DFT results

compound, space group, case, observed, functional, remark, result
Ti4ScN5(105), #71, -, -, r²SCAN, -, E_surf 1.46 J m-2
Tl2I3O9(001), #2, -, -, r²SCAN, -, E_surf 0.19 J m-2
Er2CaTe4, #10, -, -, r²SCAN+rVV10, -, average volume per atom 33.6 Å³ per atom
TlCuAs, #129, -, -, "RPA on RPBE's orbitals, for r²SCAN+rVV10's lowest face", -, surface energy in the random phase approximation 0.26 J m-2
HgCu2GeTeSe3(010), #8, -, -, the study of adsorption in HSE06 (starting from r²SCAN's structures), at this coverage, ΔE_H* (HSE06) 0.71 eV
SrCdGeS4, Ama2, -, -, "r²SCAN+U ΔSCF, scaled to measurement", -, estimated lowest 4f→5d absorption energy of Ce³⁺ 3.14 eV
lithium metathioborate, #122, -, -, the Bethe-Salpeter equation (on r²SCAN's bands), -, S1 exciton binding energy (BSE) 0.141 eV; energy spacing from the lowest singlet exciton (S1) to the first nondark one 141 meV; ΔEST 15.4 meV
AlGeO3, P-31m, -, -, "the study of doping limits (r²SCAN, against HSE06's band edges)", -, n-type Fermi-level limit below EC 0.89 eV; p-type doping limit above the VBM 2.06 eV
La5Te5S2(101), #12, -, -, r²SCAN, -, r²SCAN adsorption energy E_ads of molecularly adsorbed H2O -0.83 eV
TeSe, P1, interstitial Ga, -, a hydrogen-like model (on r²SCAN+rVV10's band mass), a hydrogen-like estimate, EC − ED (HSE06) 0.00 eV
TaNaN2, #122, -, -, "r²SCAN, harmonic", -, "r2SCAN-calculated lowest optical vibrational frequency at Γ (minus sign for imaginary modes) 135 cm-1; highest q = 0 phonon frequency from the analytic part of the r2SCAN dynamical matrix 984 cm-1; lowest wavenumber of the cell-doubling phonons calculated with r2SCAN (negative if imaginary) 49 cm-1; largest imaginary phonon frequency (r2SCAN, given as negative, 0 if none) 0 cm-1; r²SCAN maximum phonon frequency ω_max 984 cm-1; r²SCAN mean phonon frequency 353 cm-1"
RhGdTe, #62, -, -, r²SCAN, -, B0 80 GPa
Ga15NiSi8Te8, #5, -, -, r²SCAN+rVV10, -, formation energy -0.14 eV/atom
Fe4Zr3Si4(121), #71, -, -, r²SCAN, -, E_ads(O) from r2SCAN -1.93 eV; E_ads(N) from r2SCAN -1.40 eV; E_ads(N) − E_ads(O) (r2SCAN) 0.531 eV
CaFeF5, P21/c, "(001) surface, slab: large", -, the study of adsorption in HSE06+D4 (starting from r²SCAN's structures), -, ΔE_ads(CO) at the HSE06-D4 level -0.44 eV
MgAg2SiSe4, #121, -, -, r²SCAN, -, high-frequency dielectric constant ε∞ (r2SCAN) 6.26
SnInSe3, #162, -, -, r²SCAN+rVV10, -, D_calc 5.62 g/cm^3; decomposition energy ΔEd (compound minus competing phases) 84 meV atom⁻¹; cohesive energy 3.32 eV/atom
MnCsAs, #129, -, -, r²SCAN+rVV10, -, D_calc 5.16 g/cm^3; decomposition energy ΔEd (compound minus competing phases) -134 meV atom⁻¹; cohesive energy 3.11 eV/atom
RaSe2S, #113, -, -, HSE06, -, theoretical Eg (direct) 2.07 eV; theoretical electronic band gap Eg with SOC included 1.86 eV
MnHg8Cu8Ag8Ge7S32, #82, -, -, HSE06, -, theoretical bandgap 0.00 eV
lithium cuprate, #12, -, "Li2CuO2 (Immm): saturation moment per atom = 0.198 μB (single crystal, in a saturating field, 1.45 K, pulsed-field magnetization to 60 T); Li2CuO2 (orthorhombic Immm): ordered moment = 0.963 μB (single crystal, for Cu, 2 K, single-crystal neutron diffraction)", r²SCAN, -, largest atomic magnetic moment 0.63 μ_B; saturation magnetic polarisation Js 0.00 T; energy of the lowest non-ferromagnetic order relative to the ferromagnetic state -7 meV per magnetic atom
uranyl divanadate, #14, -, -, r²SCAN, -, formation energy -2.89 eV/atom
cubic zirconium tungstate, #198, Ir on the Zr site, -, "the study of a defect (r²SCAN, against HSE06's band edges)", -, defect formation energy at mid-gap under the most favorable growth conditions 1.73 eV
HfZrCN, R3m, -, -, r²SCAN+rVV10, -, formation energy -1.60 eV/atom